HSE06 predicts that the point defect Ni_Co^{0} (next to 8 Co, 2 Cu and 2 Ni) in Co4NiCu (R3) (supercell size: 24 atoms) (remark: doubtful: the cells may be in different spin or electronic states, so their differences needn't come from the stated change) has a density of states within about 0.4 eV of the Fermi energy of 0.255 states/eV per atom, a spin polarization P close to the Fermi level of -16.32 %, a M_tot per cell of 33.28 μB and a largest atomic spin magnetic moment of 2.149 μB. PBEsol gives Y2Pd6B (P4/mmm) a density of states within about 0.4 eV of the Fermi energy of 0.368 states/eV per atom. PBEsol predicts that the (101) surface of Nb4Sn3 (I4/mmm) (film thickness 3.5 Å) has a surface energy per unit area of 1.8 J m-2. r2SCAN+SOC predicts that PtPd3Ag2 (P21/m) has a calculated bandgap of 0.0 eV. PBEsol gives the (010) surface of CsLiPbSe2 (C2/m) (9.0 Å film) a conduction band minimum below the vacuum level of 1.7 eV. r²SCAN gives La2AuCu (Pmn2_1) a cell volume per atom of 26 A^3/atom. PBEsol gives InGaAl2B2P6 (P1) (remark: doubtful) a ⟨ε∞⟩ of 10.51 and a static refractive index n(0) averaged over directions of 3.242. PET-OMat-S (machine-learned potential) gives Fe4Pt2Pd2Ni (C2/m) a lowest zone-centre optic mode frequency (negative when imaginary) of 87.58 1/cm. r²SCAN gives the (11-20) surface of Mg4SeTe3 (R3m) (film thickness 6.7 Å) a surface energy per unit area of 0.4 J m-2. r2SCAN+rVV10 predicts that a neutral Sc vacancy in ScCuB (Cmcm) (30-atom cell) has a density of states within about 0.4 eV of the Fermi energy of 0.388 states/eV per atom. r²SCAN predicts that the (101) surface of YRh2Zn2 (P4/mbm) (11.2 Å film) has a calculated bandgap of 0.0 eV. evGW@r2SCAN gives scheelite-type calcium molybdenum oxide a calculated widest band gap in the vicinity of the Fermi level of 6.458 eV and a calculated HOMO-LUMO energy gap ΔEHL of 6.458 eV. In the lab, CaMoO4 (I41/a) shows a band gap of 4.5 eV (tetragonal scheelite, single crystal, optical absorption). r²SCAN gives Ta3NbCo12 (Im-3m) a cell volume per atom of 12 A^3/atom. vdW-DF2 predicts that the point defect V_Ti^{0} in TiTaSi4 (F222) (relative to the pure elements, supercell of 36 atoms) (remark: doubtful: it includes the strain energy of another functional's geometry) has a defect formation energy of 2.8 eV. r2SCAN+SOC gives Al4Hf2ZrC6 (R-3m) a density of states within about 0.4 eV of the Fermi energy of 0.119 states/eV per atom. r²SCAN predicts that the point defect Al_Co in Co2AuTe4 (I4_1/amd) (substitution level 1/8) has a density of states within about 0.4 eV of the Fermi energy of 0.397 states/eV per atom. mBEEF gives a (100) thin film of Y8Ag2Ga (thickness ≈ 8 Å, indices referred to the ordered cell, Li substituted for the outermost Ag) an electron work function of 2.9 eV. optB88-vdW gives the point defect Sb_Sn in CuSn2 (Fm-3m) (substitution level 1/16) (remark: doubtful) a density of states within about 0.4 eV of the Fermi energy of 0.465 states/eV per atom. HSE06 predicts that the (100) surface of LaZnAs2 (P4/nmm) (film thickness 4.1 Å) has an electron work function of 4.3 eV. HSE06 gives Nb8Ni (I4/mmm) a cell volume per atom of 17 A^3/atom. HSE06 predicts that the point defect Cl_B in Hf2Ru6B (Fm-3m) (substitution level 1/4) has a density of states within about 0.4 eV of the Fermi energy of 0.550 states/eV per atom. HSE06 gives the (100) surface of FeCoPt (I4mm) (film thickness 5.3 Å) a density of states within about 0.2 eV of the Fermi energy of 0.372 states/eV per atom, a spin polarization P close to the Fermi level of -29.36 % and a largest atomic spin magnetic moment of 3.411 μB. PET-OMat-S (machine-learned potential) predicts that a neutral Yb-on-Pt antisite in YbPtSb (F-43m) (24-atom cell, from the pure elements) has a defect formation energy of 5.1 eV. r²SCAN predicts that the (110) surface of Ti5Mn4Co (P4/mmm) (film thickness 4.2 Å) (remark: doubtful) has an electron work function of 4.2 eV.